r²SCAN run on Pt3Y in P63/mmc, hexagonal, non-spin-polarized finished: energy of formation = -1.00 eV/atom; vs measured: Pt3Y (Pm-3m): formation enthalpy -347.6 kJ/mol, or -0.9007 eV/atom (direct synthesis calorimetry)
r2SCAN+rVV10 run on Ge2Ir2Lu in I4/mmm, tetragonal finished: volume = 17.0 Å³/atom
the study of a defect (r2SCAN+rVV10, against HSE06's band edges) run on Cs3As2I9 in P-3m1, interstitial H finished: defect's formation energy in mid-gap, under the growth that favours it = 1.30 eV
VASP (PBEsol) run on GaP:Zn (N_Zn = 10^17 cm⁻³, T_growth = 900 °C, anion share = 0.75) finished: log10 of the holes per cm³ = 16.98, log10 of the compensating charge per cm³ = 14.31, log10 of the solubility per cm³ = 20.12, supersaturation = -1.18 eV